Simulation summary

Within v2-sregTM, a (110)-oriented surface of Sc-Zr-Ag compound Sc₂Zr₂Ag (I4/mmm) (9.0 Å film) is found to have an electronic density of states near the Fermi level (within about 0.2 eV) of 1.447 states/eV per atom.

Within vdW-DF3-opt1, a (110)-oriented surface of Sc-Ag-Al compound Sc₂Ag₂Al (Cmmm) (4.2 Å film) is found to have an electron work function of 3.71 eV.

A substitutional tin impurity at the germanium site (Sn(Ge)) (site 2 of 2) in BeGe₂N₄Zn (I-4) (1 in 10) was studied in MS-B86bl (remark: doubtful: it includes the strain energy of another functional's geometry), where its substitution energy E_sub equals 1.24 eV.

Within HSE06, a substitutional titanium impurity at the hafnium site (Ti(Hf)) in hafnium antimonide HfSb (P2₁3) (1 in 16) (remark: doubtful: it includes the strain energy of another functional's geometry) is found to have a substitution energy E_sub of 0.34 eV.

Within r²SCAN, a neutral vacancy on the calcium sublattice (V(Ca)) in calcium lanthanum telluride CaLa₃Te₄ (Cmmm) (32-atom cell, from the pure elements) is found to have a formation enthalpy of 1.48 eV.

A substitutional copper impurity at the magnesium site (Cu(Mg)) in magnesium scandium manganese oxide MgSc₂MnO₆ (R-3) (1 in 4) was studied in SOGGA, where its theoretical largest energy gap near the Fermi level equals 0.970 eV and its theoretical ε(lowest unoccupied) − ε(highest occupied) equals 0.000 eV.

Within HSE06, neutral interstitial zinc (Znᵢ) in Mg-La-Pt-Zn compound MgLa₂Pt₃Zn₄ (P-4m2) (30-atom cell, from the pure elements) (remark: doubtful: it includes the strain energy of another functional's geometry) is found to have a formation enthalpy of 0.92 eV.

The (110) surface of Mg2ScZn (P4mm) (17.8 Å film) was studied in HSE06, where its theoretical bandgap energy equals 0.00 eV.

Zr2I2BrCl (P1) was studied in r2SCAN+D3(BJ)-ATM, where its ΔE_f equals -1.53 eV per atom.

A nanosheet of HIOPb (C2/m) (1 layer) was studied in r2SCAN+rVV10, where its theoretical smallest direct gap equals 3.204 eV.

A (11-20)-oriented surface of Ba-La-Co compound BaLa₂Co (R-3m) (6.0 Å film) was studied in vdW-DF2 (remark: doubtful: it includes the strain energy of another functional's geometry), where its surface energy equals 0.60 J m⁻².

Within r2SCAN+rVV10, a neutral vacancy on the gallium sublattice (V(Ga)) (site 2 of 4) in As₃Ga₄In₄Sb₅ (P1) (32-atom cell, from the pure elements) (remark: doubtful) is found to have a formation enthalpy of 2.51 eV.

A neutral vacancy on the phosphorus sublattice (V(P)) (site 4 of 4) in AsIn₆P₄Sb (C2) (36-atom cell) was studied in HSE12s, where its theoretical ε(lowest unoccupied) − ε(highest occupied) equals 0.000 eV and its maximum local spin moment equals 0.144 μ_B.

Within HSE06, a substitutional tellurium impurity at the sulfur site (Te(S)) in N₂SSnY₄ (P-6m2) (1 in 4) is found to have an electronic density of states near the Fermi level (within about 0.4 eV) of 0.285 states/eV per atom.

Within HSE06, a (11-20)-oriented surface of lithium tin bromide LiSnBr₃ (R3c) (3.6 Å film) is found to have a CBM depth below vacuum of 2.71 eV.

A (010)-oriented surface of sodium uranium oxide Na₂UO₃ (C2/m) (5.1 Å film) was studied in optB86b-vdW+U+SOC, where its net magnetization equals 0.29 μB per atom.

Within r2SCAN+D3(BJ)-ATM, Zr3Al2O (P4132) is found to have a ΔE_f of -1.35 eV per atom.

EuCdSn (P63mc) was studied in GGA-PBEsol, where its net magnetization equals 2.33 μB per atom.

Within TM, a (100)-oriented surface of O₄SbTl (Cmmm) (3.4 Å film) is found to have an electron work function of 6.17 eV.

Within HSE03, the rubidium sodium iodide RbNa₄I₅ (C2/m) is found to have a theoretical bandgap energy of 4.32 eV.

Within WC, a (100)-oriented surface of Ag₂GeS₃ (Imm2) (7.6 Å film) is found to have an IP of 5.70 eV.

A substitutional iodine impurity at the chlorine site (I(Cl)) (10-fold site) in barium strontium chloride BaSrCl₄ (R-3m) (1 in 16) was studied in HSE06, where its theoretical largest energy gap near the Fermi level equals 5.957 eV and its theoretical ε(lowest unoccupied) − ε(highest occupied) equals 5.957 eV.

Within HSE06, a (010)-oriented surface of SSe₅Sn₆ (C2/m) (12.6 Å film) is found to have an IP of 4.78 eV.

The (100) surface of YFeF6 (C2/m) (7.9 Å film) was studied in GGA-PBEsol, where its theoretical bandgap energy equals 0.00 eV.

A (010)-oriented surface of Ca-Ga-Al compound Ca₂GaAl₂ (C2/m) (4.5 Å film) was studied in LDA (remark: doubtful: it includes the strain energy of another functional's geometry), where its surface energy equals 0.97 J m⁻².

A nanosheet of cobalt(II) selenide (R-3m) (4 layers) was studied in rVV10, where its electronic density of states near the Fermi level (within about 0.2 eV) equals 1.072 states/eV per atom.

the Sr-Ag-In compound Sr₂Ag₆In (P-3m1) was studied in HSE06, where its theoretical bandgap energy equals 0.00 eV.

A (100)-oriented surface of scandium nickel borocarbide (I4/mmm) (6.7 Å film) was studied in LDA, where its theoretical bandgap energy equals 0.00 eV. In experiments on bulk ScNi2B2C (I4/mmm), the band gap is 0 eV (a metal, no gap).

The (11-20) surface of BaTiF6 (R-3m) (7.4 Å film) was studied in vdW-DF3-opt2 (remark: doubtful: it includes the strain energy of another functional's geometry), where its surface energy equals 0.31 J m⁻².

A neutral niobium-on-titanium antisite (Nb(Ti)) (site 4 of 5) in C₂N₄NbTi₅ (P3m1) (48-atom cell, from the pure elements) was studied in PET-OMAD-S (machine-learned potential), where its formation enthalpy equals 1.42 eV.

Be₂CN₄Si (I-4) was studied in SG4, where its electron effective mass equals 0.38 m_e.

palladium(II) oxychloride (I4₁/amd) was studied in r²SCAN, where its lattice constant a equals 6.368 angstrom and its lattice parameter c equals 9.880 angstrom. When Pd2OCl2 (I41/amd) is measured, a = 6.313, c = 9.872 Å (cell quoted from ICSD 61333).